First-principles data

compound	symmetry	experiment	method	bulk modulus [GPa]
KAlP2O7	P21/c	-	r²SCAN	70
hexagonal Nb<sub>2</sub>Co<sub>3</sub>Ga	P6<sub>3</sub>/mmc, no. 194	-	r²SCAN	188
tetragonal Sr<sub>2</sub>Pd<sub>3</sub>AgSb<sub>4</sub>	P-4m2, no. 115	-	r²SCAN	77
monoclinic Sc<sub>2</sub>Nb	C2/m, no. 12	-	r²SCAN	81
rhombohedral Ba<sub>2</sub>MgAu<sub>6</sub>Al	R-3m, no. 166	-	r²SCAN	62
Ni5Zn3	Cmmm	-	r²SCAN	180
rhombohedral Ba<sub>9</sub>Sc<sub>2</sub>Si<sub>6</sub>O<sub>24</sub>	R-3, no. 148	-	r²SCAN	90
tetragonal Ba<sub>5</sub>Pb<sub>3</sub>	I4/mcm, no. 140	-	r²SCAN	21
orthorhombic PdSn	-	-	r²SCAN	108
monoclinic GaSbO<sub>3</sub>	Cc, no. 9	-	r²SCAN	42
tetragonal PdAg<sub>2</sub>Zn	P4/mmm, no. 123	-	r²SCAN	128
hexagonal Sr<sub>2</sub>Cu<sub>2</sub>AsP	P-6m2, no. 187	-	r²SCAN	68
Ag4SeS	P4mm	-	r²SCAN	25
Sc5NiCu4	P4/mmm	-	r²SCAN	100
tetragonal Ca<sub>2</sub>MgRh<sub>3</sub>As<sub>4</sub>	P-4m2, no. 115	-	r²SCAN	103
monoclinic Y<sub>5</sub>Ga<sub>2</sub>	C2/c, no. 15	-	r²SCAN	54
Y3Co2Si4	C2/m	-	r²SCAN	107
NiTi2O2(PO4)2	P21/c	-	r2SCAN+U	117
Ni4B2S6O25	P-3	-	r2SCAN+U	69
tetragonal MoRh<sub>3</sub>Zn<sub>2</sub>	P4/mmm, no. 123	-	r²SCAN	222
rhombohedral Ni<sub>2</sub>MnFe<sub>3</sub>(PO<sub>4</sub>)<sub>6</sub>	R3, no. 146	-	r2SCAN+U	134
orthorhombic NiCu	Pmmn, no. 59	-	r²SCAN	191
Mg2Ir5B2P	P4/mbm	-	r²SCAN	247
α-PbO2-type TiO<sub>2</sub>	-	bulk modulus 258 GPa (powder)	r²SCAN	229